Computed values

compound; symmetry; case; functional; remark; result; measured
ZrSi; P63/mmc; -; PBE; doubtful; density of states N(E) averaged over approximately E_F ± 0.2 eV 0.366 states/eV per atom; -
antifluorite Li2S; No. 225; -; HSE06@PBE; -; calculated band gap E_g 4.3 eV; -
AgCu2(10-10) surface; No. 164; t_film = 11.7 Å; r²SCAN; -; work function 4.5 eV; -
Cs2O(11-20) surface; No. 166; t_film = 12.8 Å; r²SCAN; -; calculated smallest valence-to-conduction band gap at the same k-point 0.858 eV; bulk Cs2O (R-3m): smallest direct gap 2.2 eV (powder, 4.2 K, optical absorption)
SiO2; P-1; neutral Si vacancy (site 1 of 2), 36-atom cell, O-rich; AM05; doubtful: it includes the strain energy of another functional's geometry; energy of formation 7.7 eV; -
BiSbTe3; C2/m; sheet, 2 layers; r²SCAN+rVV10; -; calculated smallest valence-to-conduction band gap at the same k-point 0.626 eV; -
glaserite-type K3NaSe2O8; No. 164; -; r²SCAN; -; "length of lattice vector a 5.840 Å; c 7.478 Å; crystallographic density D_x 3.204 g/cm3; mean nearest-neighbor separation 1.914 Å; average distance between Se and its 4 nearest neighbours 1.647 Å"; a = 5.906, c = 7.552 Å (diffraction)
Al6SbAs4P; No. 8; -; RPBE; -; calculated band gap E_g 1.3 eV; -
Cu3AgSO; No. 160; -; MACE-MPA-0 (machine-learned potential); doubtful: it relaxed to a cell whose proportions differ from the given one's by over 8%; "shear modulus (VRH average) 3.51 GPa; isotropic Young's modulus in the Voigt–Reuss–Hill (VRH) scheme 10.27 GPa; ω_max(Γ) of the simulation cell 496.6 cm^-1; excess enthalpy over a mechanical mixture of P-43m Ag4SO and P-43m Cu4SO -15.25 meV atom⁻¹; ν_H 0.462; longitudinal sound speed in the polycrystalline material 3.026 km/s"; -
Zr3WTiC5; No. 160; hafnium substituting for zirconium (site 3 of 3), 16.7% Hf doping; r²SCAN; -; density of states N(E) averaged over approximately E_F ± 0.4 eV 0.218 states/eV per atom; -
rhombohedral SbI3; No. 148; -; LDA; -; directionally averaged hole effective mass (harmonic mean) 1.649 mₑ; -
δ-WN(11-20) surface; No. 187; t_film = 10.0 Å; r²SCAN; -; density of states N(E) averaged over approximately E_F ± 0.2 eV 0.403 states/eV per atom; -
NbO(110) surface; No. 221; t_film = 13.8 Å; PBEsol; -; surface energy γ 2.4 J m-2; -
NaLaZr2O6; No. 121; -; PBE; -; enthalpy of formation -3.2 eV atom⁻¹; -
Na4OBr2; No. 139; phosphorus substituting for oxygen, sublattice concentration 1/5; LDA; -; ΔE_sub 6.1 eV; -
Heusler TiCo2Sn(110) surface; -; t_film = 4.2 Å; PET-OMat-S (machine-learned potential); -; surface energy γ 1.5 J m-2; -
CdZnSe2(11-20) surface; No. 156; t_film = 4.1 Å; LDA; -; EA 3.8 eV; -
Sr3Fe2O5Cl2; No. 139; tellurium substituting for chlorine, 25% Te doping; PBEsol; not the ground state; "density of states N(E) averaged over approximately E_F ± 0.4 eV 0.333 states/eV per atom; spin polarization P close to the Fermi level -28.12 %; total spin moment per cell 13.72 μB; largest on-site spin moment 2.768 μB"; -
VGe2Sb(11-20) surface; No. 160; t_film = 3.6 Å; PBE; -; EA 4.4 eV; -
ZrPtSSe3; P3m1; -; rev-vdW-DF2; -; density of states N(E) averaged over approximately E_F ± 0.4 eV 0.153 states/eV per atom; -
ScAlGa2N4; No. 160; neutral aluminum-on-gallium antisite (site 1 of 2), (0001)-oriented, in-plane biaxial strain of +0.8%, supercell size 32 atoms; PBE; -; "average outward breathing displacement of the defect's nearest neighbours -0.041 Å; displacement d_max of the most displaced host atom 0.043 Å"; -
MnCo6Pt; P4/mmm; Zn substituting for Co (next to 8 Co and 4 Mn), 4.17% Zn; PBEsol; -; "density of states N(E) averaged over approximately E_F ± 0.4 eV 1.454 states/eV per atom; spin polarization P close to the Fermi level -20.14 %; total spin moment per cell 43.31 μB; largest on-site spin moment 2.277 μB"; -
HfTiGe2Si2; F222; -; r²SCAN+D3(BJ)-ATM; -; density of states N(E) averaged over approximately E_F ± 0.4 eV 0.310 states/eV per atom; -
SrZnPF; No. 129; -; PBE0@PBE; -; calculated band gap E_g 2.4 eV; -
B20 RuGe(001) surface; No. 198; t_film = 9.7 Å; HSE03; -; calculated band gap E_g 0.0 eV; bulk RuGe (B20 cubic, P213): band gap 0.15 eV (ceramic, electrical resistivity)
Hf2TeSeS2; -; sheet; PBE; doubtful: it includes the strain energy of another functional's geometry; enthalpy of formation -1.3 eV atom⁻¹; -
LaPd2Sb2; No. 129; -; MS2; -; density of states N(E) averaged over approximately E_F ± 0.4 eV 0.384 states/eV per atom; -
MoReS4; No. 51; 2D sheet, thickness of 2 layers; rev-vdW-DF2; -; density of states N(E) averaged over approximately E_F ± 0.2 eV 0.502 states/eV per atom; -
Ga2TeSe; No. 186; arsenic substituting for selenium, sublattice concentration 1/8; revPBE+D3(BJ); doubtful: the moment doesn't fit the electron count, so bands are partly filled on this k-mesh; calculated E_LUMO − E_HOMO 0.000 eV; -
InSbSeTe2; No. 160; -; PBE+D3(BJ); -; enthalpy of formation -0.2 eV atom⁻¹; -
Hf2S3Se; No. 8; -; PBEsol+D3(BJ); without LO-TO splitting; highest-frequency Γ mode without LO–TO splitting 327 cm^-1; -
HfSnS2Se2; No. 6; titanium substituting for hafnium, sublattice concentration 1/4; PBE; doubtful: it includes the strain energy of another functional's geometry; ΔE_sub 0.9 eV; -